compound & space group & case & theory & remark & result & measured \\
\hline
Hf2ZrSi3O12 & P1 & - & DFT (PBEsol) & doubtful & hole effective mass mh* harmonically averaged over directions 2.304 m₀ & - \\
Co3Al4 & C2/m & - & DFT-LDA & - & D(E) averaged from about 0.2 eV below to about 0.2 eV above EF 0.574 states/eV per atom & - \\
Sb2Se2Te & R-3m & +1% biaxial strain in the (0001) plane & PBE0@PBE & - & theoretical VBM–CBM gap 0.84 eV & - \\
CdI2-type hafnium(IV) selenide & - & (0001)-plane biaxial strain: -0.5% & PBE+D3(BJ) & - & lattice parameter a 3.697 Å; length of lattice vector c 6.090 Å; D_calc 7.752 g/cm3; average nearest-neighbour interatomic distance 2.663 Å; minimum first-shell distance around Hf 2.663 Å; maximum first-shell bond length around hafnium 2.663 Å & unstrained HfSe2 (1T, P-3m1): a = 3.76 Å (single crystal, 20 K, electron diffraction in EELS spectrometer); unstrained HfSe2 (P-3m1): density = 7.46 g/cm³ \\
WTeO & - & sheet & DFT (PBEsol) & - & ionisation energy 3.84 eV & - \\
IrAgCdSn & P21 & (100)-plane biaxial strain: -0.8% & DFT (PBE) & - & maximum first-shell bond length around silver 3.374 Å; (100) out-of-plane strain 0.628 % & - \\
CdSiCS & P3m1 & - & DFT (PBEsol) & without LO-TO splitting & highest phonon wavenumber at q = 0 (without LO–TO splitting) 645 cm-1 & - \\
PtCu2Co2 & R3m & - & DFT (PBE) & - & ΔHf 0.10 eV per atom & - \\
fluorite-type strontium dichloride & - & - & PET-OMat-S (machine-learned potential) & - & volume per atom 29.1 Å3/atom & volume = 28.23 Å³/atom (diffraction) \\
Ga4Al4N7P & Cm & (010)-plane biaxial strain: -2.4% & MACE-MPA-0+D3(BJ) (machine-learned potential) & - & strain energy 12.96 meV/atom; average in-plane stress (tensile positive) -7.224 GPa & - \\
Ga3AlSb4 & Amm2 & uniaxially strained by -1% along [010] & DFT-LDA & - & maximum first-shell bond length around gallium 2.632 Å; average strain perpendicular to the loading direction 0.249 % & - \\
RuCu3 & Cmmm & - & DFT (PBEsol) & - & theoretical VBM–CBM gap 0.00 eV & - \\
PbZnSe2 & P3m1 & under 2 GPa & LAK & - & theoretical VBM–CBM gap 0.95 eV & - \\
ScPb2TaO6 & Pmm2 & (001)-plane biaxial strain: +0.5% & DFT (PBEsol) & - & theoretical Eg^dir 2.700 eV & - \\
Y2AlN3 & I4/mmm & - & DFT (PBEsol) & - & D_calc 5.346 g/cm3; average nearest-neighbour interatomic distance 2.123 Å; lattice parameter a 3.351 Å; length of lattice vector c 13.65 Å; average distance from the Al site to its 6 nearest neighbors 2.271 Å & - \\
MgGeN2 & P21/c & - & DFT (PBEsol) & - & theoretical VBM–CBM gap 2.37 eV & MgGeN2 (Pna21): band gap = 4.28 eV (film, optical transmittance) \\